{"formula": "GeSe3Sn2", "sg": "P3m1", "case": "+0.8% (11-20) biaxial strain", "xc": "SOGGA11", "remark": "doubtful", "strain energy per atom [meV atom⁻¹]": 0.870, "average in-plane stress (tensile positive) [GPa]": 0.801}
{"formula": "alpha-titanium", "case": "+2% [0001] uniaxial strain", "xc": "AM05", "calculated bandgap [eV]": 0.0, "experiment": "unstrained Ti (P63/mmc): band gap 0 eV (a metal, no gap)"}
{"formula": "intermetallic YScCu2Ga2", "sg": "P-3m1", "xc": "HSE06", "frequency of the lowest Γ-point optical mode (negative values denote imaginary frequencies) [cm^-1]": 88.17}
{"formula": "Cd3Hg2Se5", "sg": "R3m", "xc": "Stillinger-Weber (force field)", "remark": "without LO-TO splitting", "ω_max(Γ) [cm^-1]": 254}
{"formula": "RbK3Cu4O4 (rubidium potassium copper oxide)", "sg": "Imm2", "xc": "r²SCAN+D4", "remark": "doubtful", "harmonic mean of the directional hole effective masses [m₀]": 0.746}
{"formula": "Cl4CoF2Sn", "sg": "P-1", "xc": "HSE06", "calculated bandgap [eV]": 3.2}
{"formula": "Rb2Na2ThO4 (rubidium sodium thorium oxide)", "sg": "C2/m", "xc": "PBEsol", "conduction-band effective mass [m₀]": 0.51}
{"formula": "Mg2CdZnSe4", "sg": "P-4m2", "case": "-2% biaxial strain in the (110) plane", "xc": "r2SCAN", "calculated minimum direct band gap [eV]": 2.185}
{"formula": "beta-gallium oxide", "sg": "C2/m", "case": "-1.5% (001) biaxial strain", "xc": "MS-B86bl", "calculated minimum direct band gap [eV]": 2.792, "experiment": "unstrained Ga2O3 (β, C2/m): smallest direct gap 4.9 eV (ARPES)"}
{"formula": "SbTe", "sg": "I4/mmm", "xc": "rVV10", "calculated bandgap [eV]": 0.0}
{"formula": "BGa3P4", "sg": "R3m", "case": "-1% [0001] uniaxial strain", "xc": "PBEsol", "remark": "doubtful", "static dielectric constant": 12}
{"formula": "intermetallic ScNi4Cd", "sg": "F-43m", "xc": "PBEsol", "calculated bandgap [eV]": 0.0}
{"formula": "Mg2OS", "sg": "Pmmn", "case": "at 2 GPa", "xc": "HSE06+BSE", "index of refraction at 589 nm (excitons included)": 2.285}
{"formula": "rock-salt gallium nitride", "sg": "Fm-3m", "xc": "HSE06", "calculated bandgap [eV]": 1.9, "experiment": "GaN (P63mc): band gap 3.4 eV (bulk)"}
{"formula": "In2Al3N5 (indium aluminum nitride)", "sg": "R3m", "xc": "r2SCAN", "unit-cell edge length a [angstrom]": 3.256, "cell parameter along the c axis [angstrom]": 40.51, "calculated density [g cm⁻³]": 5.098, "average nearest-neighbor distance ⟨dNN⟩ [angstrom]": 1.929, "minimum distance from Al to its nearest neighbors [angstrom]": 1.854, "distance from aluminum to the furthest atom in its first coordination sphere [angstrom]": 1.972}
{"formula": "In2SnTeO8", "sg": "Cmmm", "case": "at 4 GPa", "xc": "HSE06", "calculated minimum direct band gap [eV]": 2.752}